| Formula | Space group | Case | experimental value | Functional | Remark | Computed minimum direct band gap [eV] |
|---|---|---|---|---|---|---|
| orthorhombic AsMg₃P | Cmme | +2.4% uniaxial strain along [001] | - | HSE | - | 1.215 |
| SnPS3 | P21/c | - | - | PW91 | - | 1.882 |
| monoclinic O₆Si₂Sn | C2 | -1.2% biaxial strain in the (010) plane | - | GGA-PBE | - | 3.489 |
| TlI-type stannous sulfide | - | - | SnS (α, orthorhombic): smallest direct gap 1.3 eV | PBE0@PBE | doubtful | 1.964 |
| rhombohedral AlC₂CuO₆ | R3̄ | +0.75% biaxial strain in the (0001) plane | - | HSE03 | - | 3.211 |
| rhombohedral GeMg₂O₆Ti | R3 | - | - | TPSS | - | 3.364 |
| orthorhombic Mg₃ZnO₄ (magnesium zinc oxide) | Cmmm | - | - | r²SCAN | - | 4.204 |
| monoclinic LiScBi₂O₇ (lithium scandium bismuth oxide) | C2 | - | - | WC | - | 0.787 |
| trigonal BGaP₂ | P3m1 | - | - | HSE06@PBE | - | 1.859 |
| cubic Sr₂InTaO₆ (strontium indium tantalum oxide) | Fm3̄m | - | Sr2InTaO6 (P21/c): band gap 3.84 eV (powder, diffuse reflectance) | HSE06@PBE | - | 5.953 |
| monoclinic InSc₃O₆ (indium scandium oxide) | Pm | - | - | GW (G₀W₀@PBEsol) | - | 4.171 |
| rhombohedral BiSb₃SeTe₅ | R3m | +3% uniaxial strain along [1-100] | - | PBEsol0 | doubtful: the step to a band edge, which was taken from another method's bands, may not hold here | 0.549 |
| 1T-HfS2 | P-3m1 | - | - | HSE | - | 2.762 |
| monoclinic GeO₈Si₃ | C2 | +2% biaxial strain in the (001) plane, other dimensions held | - | HSE06@PBE | - | 6.497 |
| tetragonal Ge₂N₃O₄Sc₃ | I4̄m2 | on the lattice of Sc3Si2N3O4 | - | GGA-PBEsol | - | 2.229 |
| cubic common salt (NaCl) | Fm3̄m | on the lattice of NaBr | unstrained NaCl (Fm-3m): band gap 8.6 eV (298 K) | GLLB-SC | - | 9.147 |